Simulation summary

| Crystal | Symmetry | System | measured | Method | Remark | Volume [Å³ per atom] |
|---|---|---|---|---|---|---|
| SnIn4S7 | P-3m1 | - | - | rVV10 | - | 23.5 |
| BaSm₂O₃ | #164 | - | - | r2SCAN-L | - | 17.3 |
| lithium peroxide | #136 | -2% biaxial strain parallel to (001) | unstrained LiO (P63/mmc): volume = 8.37 Å³/atom (diffraction) | PET-MAD-S 1.6 (machine-learned potential) | - | 9.4 |
| Y₃PdAg₂ | #123 | under 1 GPa pressure | - | r2SCAN-L | - | 22.8 |
| Fr₂LuAgI₃Br₃ | #42 | - | - | r2SCAN+SOC | - | 39.5 |
| Yb₆NbO₁₂ | #148 | - | - | DFT-PBEsol | doubtful: two programs disagree under PBEsol | 12.7 |
| Zr₆C₂O | #162 | - | - | DFT (r2SCAN) | - | 16.9 |
| W2Re2S7Se | P3m1 | - | - | HSE06+D3(BJ) | - | 16.7 |